Computed values

Crystal & Symmetry & Case & observed & Functional & Remark & Result \\
\hline
Mg3CdZn2S6 & P3m1 & - & - & r²SCAN & - & conduction-band effective mass 0.26 mₑ \\
CaIrGe3 & I4mm & - & - & PET-OMat-S (machine-learned potential) & - & lowest optical phonon frequency at Γ (imaginary shown as negative) 85.21 cm^-1 \\
Rb2AgRhH6 & P-3m1 & -4.5% biaxial strain parallel to (0001) & - & GGA-PBEsol & without LO-TO splitting & highest Γ-point phonon frequency 1838 cm^-1 \\
HfTa2O4 & I4_1/amd & - & - & r²SCAN & without LO-TO splitting & highest Γ-point phonon frequency 671 cm^-1 \\
SrAu2In5 & C2/m & - & - & GGA-PBEsol & - & elastic-constant Debye temperature TD 181.2 K \\
ZrNI & P4/nmm & - & - & r²SCAN+rVV10 & - & formation energy from the elements -1.7 eV/atom \\
Al2AsSb & R3m & - & - & MVS & - & directionally averaged hole effective mass (harmonic mean) 0.273 mₑ \\
AgCdAsO4 & I-4 & - & - & MACE-MPA-0 (machine-learned potential) & - & formation energy from the elements -1.1 eV/atom \\
LiNaHgF6 & P312 & - & - & r²SCAN & - & crystallographic density Dx 5.050 g/cm^3; average nearest-neighbor distance ⟨dNN⟩ 2.106 angstrom; a-axis length 5.501 angstrom; lattice parameter c 4.322 angstrom; Li-site bond length averaged over the 6 nearest neighbours 2.092 angstrom \\
MgSbSe2I & C2/m & -0.8% [100] uniaxial strain & - & r²SCAN & - & distance from I to its farthest first-shell neighbor 2.844 angstrom; average strain perpendicular to the loading direction 0.167 % \\
Y2SiSe & R-3m & keeping the Sc2SiSe lattice & - & GGA-PBEsol & - & ab-plane electron-phonon resistivity at 300 K 24.10 μΩ-cm; 300 K lattice-scattering resistivity along c 41.24 μΩ-cm; electron-phonon coupling constant λ 0.244; electron mean free path λ (300 K) 13.14 nm \\
NbTaSi & I4/mmm & - & - & HSE03 & - & D(E) averaged from about 0.4 eV below to about 0.4 eV above EF 0.427 states/eV per atom \\
MnPbO3 & R-3 & - & - & r²SCAN & - & formation energy from the elements -1.8 eV/atom \\
Rb2CaCd2Te4 & C2/m & - & - & GGA-PBEsol & - & computed energy band gap 1.3 eV \\
Ni2AuIn2 & P3m1 & - & - & HSE & doubtful: it includes the strain energy of another functional's geometry & formation energy from the elements -0.2 eV/atom \\
AsSeCl & P3m1 & 4 GPa & - & DFT-LDA & - & computed Eg (direct) 0.764 eV \\
PdIr7Si4 & I-42m & - & - & HSE & - & compression modulus 269 GPa \\
Si6CSn2Ge3 & C2 & (001)-plane biaxial strain: +1.6%, cell clamped out of plane & - & GGA-PBEsol & - & lowest optical phonon frequency at Γ (imaginary shown as negative) 71.07 cm^-1 \\
Mg2Sc2Au2AgZn & P-4m2 & - & - & r²SCAN+SOC & - & formation energy from the elements -0.6 eV/atom \\
Nb5Mo3 & Pmm2 & - & - & r²SCAN & - & crystallographic density Dx 9.194 g/cm^3; average nearest-neighbor distance ⟨dNN⟩ 2.778 angstrom; a-axis length 3.223 angstrom; unit-cell parameter b 6.464 angstrom; lattice parameter c 6.523 angstrom; mean first-shell distance ⟨R⟩ for the Nb site 2.995 angstrom \\
MoW3O8 & Pm-3m & - & - & SevenNet-l3i5 (machine-learned potential) & - & mean atomic volume 11 Å³/atom \\
K2LiAlH6 & Fm-3m & +1.6% biaxial strain in the (001) plane & - & r²SCAN & - & mean atomic volume 12 Å³/atom \\
CV2 & P-3m1 & - & - & HSE & - & D(E) averaged from about 0.2 eV below to about 0.2 eV above EF 0.317 states/eV per atom \\
NaCl-type InP & - & -0.75% [111] uniaxial strain & unstrained InP (F-43m): volume 25.41 Å³/atom (diffraction) & M06-SX & - & mean atomic volume 20 Å³/atom \\
Hf2ZnN & P63/mmc & - & - & r²SCAN+SOC & - & mean atomic volume 15 Å³/atom \\
YCo2BGe & I4mm & - & - & PBEsol+DMFT & - & maximum dynamically screened moment of a d shell in the paramagnetic state 0.082 Bohr magnetons; largest instantaneous d-shell magnetic moment 1.414 Bohr magnetons; effective mass enhancement 1.195 \\
BaO & P6_3/mmc & 4 GPa & BaO (rocksalt, Fm-3m) at ambient pressure: band gap 4.0 eV & HSE & - & computed energy band gap 3.4 eV \\
Be2CuAlTe4 & I-42m & 1.5 GPa & - & r²SCAN+SOC & - & computed Eg (direct) 1.780 eV \\
Li2Ga2SeTe3 & C2 & - & - & GGA-PBEsol & - & directionally averaged hole effective mass (harmonic mean) 0.341 mₑ; GH 13.74 GPa; Young's modulus E in the Hill approximation 35.97 GPa; Poisson's ratio νH in the Hill approximation 0.309; speed of sound (longitudinal, polycrystalline) 3.279 km s⁻¹ \\
Hf2TiRh9 & P-3m1 & - & - & HSE & - & C33 483.2 GPa; C44 125.4 GPa; Poisson's ratio νH in the Hill approximation 0.262; speed of sound (longitudinal, polycrystalline) 5.875 km s⁻¹; transverse acoustic velocity vT in polycrystalline form 3.337 km s⁻¹; elastic-constant Debye temperature TD 452.9 K \\
LiZrPtGa & F-43m & - & - & GGA-PBEsol & - & mean atomic volume 15 Å³/atom \\
Sr2Hf3O8 & C2/m & - & - & r²SCAN & without LO-TO splitting & highest Γ-point phonon frequency 662 cm^-1 \\